Simulation summary

Formula & Space group & System & Theory & Remark & Result & experimental value \\
\hline
WTiO4 & Cmmm & - & PET-OMat-S (machine-learned potential) & doubtful: it relaxed to a cell whose proportions differ from the given one's by over 8%; without LO-TO splitting & maximum zone-center phonon frequency (no LO-TO splitting) 740 cm^-1 & - \\
NbP & I41md & - & GGA-PBEsol & - & lattice parameter a 3.319 angstrom; length of lattice vector c 11.28 angstrom; density ρ 6.618 g/cm^3; mean nearest-neighbour (NN) spacing 2.518 angstrom; shortest bond length from Nb to its first coordination sphere 2.518 angstrom; longest Nb bond length in the first coordination shell 2.524 angstrom & a = 3.34, c = 11.408 Å (β), density = 6.5 g/cm³ (tetragonal, 298 K) \\
intermetallic Nb$_3$W$_3$Zn$_4$ & Amm2, #38 & -1.2% biaxial strain parallel to (010) & PET-OMat-S (machine-learned potential) & - & energy difference ΔE with respect to the unstrained lattice 4.820 meV per atom; average in-plane stress (tensile positive) -4.124 GPa & - \\
intermetallic Sm$_5$Co$_2$Al$_4$ & Pbam, #55 & - & GGA-PBE & - & lattice parameter a 7.828 angstrom; lattice parameter b 17.57 angstrom; length of lattice vector c 3.604 angstrom & - \\
lithium manganese cobalt arsenide Li$_2$MnCoAs$_2$ & P-4m2, #115 & +2.4% biaxial strain parallel to (001) & MACE-MPA-0 (machine-learned potential) & - & energy difference ΔE with respect to the unstrained lattice 6.492 meV per atom; average in-plane stress (tensile positive) 2.748 GPa & - \\
CsPbI$_2$Br & P4/mmm, #123 & - & r²SCAN & doubtful: it includes the strain energy of another functional's geometry & E$_{form}$ -1.39 eV/atom & - \\
Pb$_6$SeS$_2$Te$_3$ & P31m, #157 & - & r²SCAN & - & m$_e$* 0.59 m_e & - \\
hafnium molybdenum carbide Hf$_5$MoC$_4$ & P-3m1, #164 & pressurized to 2 GPa & GGA-PBEsol & - & N(E) within ~0.2 eV of E$_F$ 0.382 states/eV per atom & - \\
Ge3SiO8 & Cmmm & +1.5% biaxial strain in the (001) plane & GGA-PBE & - & computed energy band gap 1.68 eV & - \\
TlSbZr$_2$O$_6$ & Amm2, #38 & - & MACE-MPA-0 (machine-learned potential) & - & lowest zone-centre optic mode frequency (negative when imaginary) -56.68 cm^-1 & - \\
TiSiO$_4$ & Cmmm, #65 & - & GGA-PBE & - & reciprocal of the direction-averaged inverse hole effective mass 1.888 m_e; Voigt–Reuss–Hill shear modulus 144.5 GPa; Hill Young's modulus E$_H$ 359.9 GPa; Poisson's ratio ν$_H$ in the Hill approximation 0.245; longitudinal sound speed in the polycrystalline material 10.17 km s⁻¹ & - \\
W$_3$MoSe$_2$Te$_6$ & Pm, #6 & +1% biaxial strain parallel to (001) & rVV10 & - & N(E) within ~0.4 eV of E$_F$ 0.305 states/eV per atom & - \\
HfGeO4 & P-421m & - & GGA-PBE & - & K$_0$ 202 GPa & HfGeO4 (I41/a): bulk modulus = 242 GPa (high-pressure angle-dispersive powder X-ray diffraction) \\
In2O3 & C2/m & - & HSE06@PBE & - & computed energy band gap 2.43 eV & In2O3 (cubic bixbyite, Ia-3): optical gap = 3.75 eV \\
Ge9Si7 & Pm & +1.2% biaxial strain in the (100) plane & GGA-PBEsol & - & longest Si bond length in the first coordination shell 2.443 angstrom; out-of-plane strain ε$_⊥$ for the (100) orientation -0.581 % & - \\
Sc4InAlN6 & C2/m & +2% uniaxial strain along [001] & r²SCAN & without LO-TO splitting & maximum zone-center phonon frequency (no LO-TO splitting) 683 cm^-1 & - \\